{"compound": "Y5Ga", "space_group": "P4/mmm, tetragonal", "method": "GGA-PBEsol", "atomic volume [Å³/atom]": 28.1}
{"compound": "Pb2ZnSSe2", "space_group": "Imm2, orthorhombic", "method": "GGA-PBEsol", "formation energy per atom [eV/atom]": -0.51}
{"compound": "Sr3Ti2ZrO9", "space_group": "P-3m1, trigonal", "system": "-2.4% biaxial strain in the (0001) plane", "method": "rigid-ion Morse (force field)", "atomic volume [Å³/atom]": 12.4}
{"compound": "ordered LiCl0.5Br0.5", "space_group": "P-4m2, tetragonal", "system": "at 0.5 GPa", "method": "r²SCAN", "low-frequency dielectric constant": 4.5}
{"compound": "BaSnS2", "space_group": "Pm, monoclinic", "method": "r²SCAN", "a-axis lattice constant [Å]": 4.406, "unit-cell parameter b [Å]": 4.361, "c [Å]": 6.133, "theoretical density [g/cm3]": 4.671, "average distance from each atom to its closest neighbor [Å]": 2.695, "interaxial angle β in the conventional cell [°]": 105.0, "lab value": "BaSnS2 (orthorhombic): density = 4.586 g/cm³ (experimental)"}
{"compound": "Y10PN", "space_group": "P2/m, monoclinic", "method": "PET-MAD-S 1.6 (machine-learned potential)", "GH [GPa]": 22.67, "Young's modulus (Voigt–Reuss–Hill average) [GPa]": 58.12, "highest Gamma-point phonon wavenumber of the calculated cell [1/cm]": 368.9, "ΔH_mix relative to Y5N (R-3m) and Y5P (R-3m) [meV/atom]": 25.66, "νH": 0.282, "longitudinal wave velocity of the polycrystalline aggregate [km s⁻¹]": 4.128}
{"compound": "Y2CuZnAs2O2", "space_group": "P-4m2", "method": "r²SCAN", "softest optical mode frequency at q = 0 (negative if unstable) [1/cm]": 57.65}
{"compound": "ordered Mg0.375Cd0.625S", "space_group": "R3m, rhombohedral", "method": "HSE12s+SOC", "calculated direct gap Eg,dir [eV]": 2.705}
{"compound": "3R-molybdenum diselenide", "system": "-1.6% uniaxial strain along [0001]", "method": "HSE06+D3(BJ)", "calculated direct gap Eg,dir [eV]": 1.895, "lab value": "unstrained MoSe2 (P63/mmc): smallest direct gap = 1.55 eV (single crystal, 300 K, A exciton transition energy, exciton binding not added, piezoreflectance)"}
{"compound": "AlB7N8", "space_group": "P3m1", "system": "-0.5% biaxial strain in the (0001) plane", "method": "GFN1-xTB (tight binding)", "atomic volume [Å³/atom]": 6.5}
{"compound": "B6P", "space_group": "R-3m", "system": "at 15 GPa", "method": "GGA-PBEsol", "me* [mₑ]": 0.37}
{"compound": "VFeCoZn", "space_group": "F-43m", "method": "r²SCAN", "formation energy per atom [eV/atom]": -0.01}
{"compound": "CaF2", "space_group": "Fm-3m", "system": "+3.38% shear strain between [110] and [001]", "method": "GGA-PBEsol", "remark": "without LO-TO splitting", "maximum zone-center phonon frequency (no LO-TO splitting) [1/cm]": 322, "lab value": "unstrained CaF2 (fluorite, Fm-3m): highest zone-centre phonon = 320 cm⁻¹ (Raman spectroscopy)"}
{"compound": "YCuSnSe2S", "space_group": "Cc, monoclinic", "system": "+2.4% biaxial strain in the (100) plane", "method": "B3LYP", "calculated band gap Eg [eV]": 2.40}
{"compound": "RhCu3", "space_group": "Pmmm", "method": "SCAN+rVV10", "D(E) averaged from about 0.2 eV below to about 0.2 eV above EF [states/eV per atom]": 0.861, "Fermi-surface average of vF [10⁵ m/s]": 3.399}
{"compound": "Ti3S2O4", "space_group": "C2/m, monoclinic", "method": "r2SCAN+rVV10", "remark": "doubtful: it includes the strain energy of another functional's geometry", "formation energy per atom [eV/atom]": -2.68}
{"compound": "MnCoNi4", "space_group": "Pmmm, orthorhombic", "method": "r²SCAN", "magnetization M [μB per atom]": 1.35}
{"compound": "MgCdSSe", "space_group": "P4/mmm, tetragonal", "method": "GGA-PBEsol", "remark": "without LO-TO splitting", "maximum zone-center phonon frequency (no LO-TO splitting) [1/cm]": 230}
{"compound": "ordered Mg0.75Hg0.25Se", "space_group": "Cmmm, orthorhombic", "method": "GGA-PBEsol", "remark": "without LO-TO splitting", "maximum zone-center phonon frequency (no LO-TO splitting) [1/cm]": 294}
{"compound": "Ga2SeTeS", "space_group": "Cc, monoclinic", "method": "r²SCAN", "me* [mₑ]": 0.19}
{"compound": "H4NF", "space_group": "P6_3mc, hexagonal", "system": "at 9 GPa", "method": "HSE", "relative volume variation [%]": -24.49}
{"compound": "ZnO2", "space_group": "Pa-3", "method": "G0W0+BSE", "remark": "doubtful: the k-points may have missed a band edge, or a crossing of bands", "optical gap (lowest bright exciton) [eV]": 4.535}
{"compound": "TiZrSnC", "space_group": "P63mc", "system": "on the lattice of ScZrSnC", "method": "r²SCAN", "D(E) averaged from about 0.2 eV below to about 0.2 eV above EF [states/eV per atom]": 0.470}
{"compound": "CaIrRuSi2", "space_group": "I-4m2, tetragonal", "method": "r²SCAN", "remark": "without LO-TO splitting", "maximum zone-center phonon frequency (no LO-TO splitting) [1/cm]": 399}
{"compound": "ordered Zr0.5Ti0.5S2", "space_group": "P-3m1, trigonal", "system": "-2.25% biaxial strain in the (0001) plane", "method": "PBEsol0", "calculated direct gap Eg,dir [eV]": 1.887}
{"compound": "Ga3AlPAs3", "space_group": "Pmm2, orthorhombic", "system": "+1.5% biaxial strain in the (001) plane", "method": "r²SCAN", "a-axis lattice constant [Å]": 4.033, "unit-cell parameter b [Å]": 8.069, "c [Å]": 5.535, "theoretical density [g/cm3]": 4.535, "average distance from each atom to its closest neighbor [Å]": 2.426, "shortest bond length from Al to its first coordination sphere [Å]": 2.404}
{"compound": "CuHg2AlS4", "space_group": "I-42m, tetragonal", "method": "HSE", "calculated band gap Eg [eV]": 1.48}
{"compound": "Ca2SnGeSe4", "space_group": "P2/m", "method": "MACE-MPA-0 (machine-learned potential)", "remark": "without LO-TO splitting", "maximum zone-center phonon frequency (no LO-TO splitting) [1/cm]": 201}
{"compound": "PdAlSn", "space_group": "F-43m, cubic", "method": "GGA-PBEsol", "C44 [GPa]": 36.28, "νH": 0.362, "longitudinal wave velocity of the polycrystalline aggregate [km s⁻¹]": 4.549, "transverse wave speed cT in a polycrystalline solid [km s⁻¹]": 2.117, "Debye temperature (elastic) [K]": 264.6}
{"compound": "ordered Si0.5Sn0.5", "space_group": "Imm2, orthorhombic", "system": "-4.5% uniaxial strain along [001]", "method": "r²SCAN", "E(ε) − E(0) [meV/atom]": 13.62, "stress along the uniaxial loading direction (positive for tension) [GPa]": -3.310}
{"compound": "Hf2SnS4Se2", "space_group": "P3m1", "method": "SevenNet-l3i5+D3(BJ) (machine-learned potential)", "atomic volume [Å³/atom]": 22.9}
{"compound": "ordered CaSe0.25Te0.75", "space_group": "Cmmm, orthorhombic", "system": "-3% uniaxial strain along [010]", "method": "r²SCAN", "remark": "without LO-TO splitting", "maximum zone-center phonon frequency (no LO-TO splitting) [1/cm]": 251}